Calculated properties

Ta2TiC3 (Pmmm), N_C center (site 2 of 4), with 16.7% nitrogen / DFT-LDA / near-Fermi-level density of states (DOS, window half-width ≈ 0.4 eV): 0.340 states/eV per atom
HfZrTaS6 (P312), Hf_i^0 center, 27-site supercell / rVV10 / near-Fermi-level density of states (DOS, window half-width ≈ 0.4 eV): 0.434 states/eV per atom
wurtzite CdTe (P63mc) / PBE0@PBE / computed smallest direct gap: 2.088 eV [expt.: CdTe (P63mc): band gap 1.47 eV (film, UV-Vis absorption)]
HfSHBr, In_Hf center in a sheet, 1 out of 9 / HSE (remark: doubtful) / vacuum work function: 6.95 eV